spinel zinc manganite was studied in HSE06, where its volume equals 10.8 Å³ per atom. When it is measured, the volume is 10.80 Å³/atom (diffraction).

Within r2SCAN, Ti6GaSb (space group Amm2) is found to have a volume of 17.1 Å³ per atom.

Within r2SCAN, Zr2TcAu (space group P4/mmm) is found to have a volume of 18.8 Å³ per atom.

TaNbW (space group Fmm2) was studied in r2SCAN, where its volume equals 17.2 Å³ per atom.

Within r2SCAN, Tl2Mn2O7 (space group Fd-3m) is found to have a volume of 11.1 Å³ per atom.

Within r2SCAN, SrPtIn2 (space group Cmcm) is found to have a volume of 24.6 Å³ per atom.

CuIn15Te8S16 (space group Cm) was studied in HSEsol, where its volume equals 31.1 Å³ per atom.

Within r2SCAN+rVV10, CBTSe (space group Ama2) is found to have a volume of 26.1 Å³ per atom. Experiment gives BaCu2SnSe4 (Ama2) a volume of 26.37 Å³/atom (298 K, diffraction).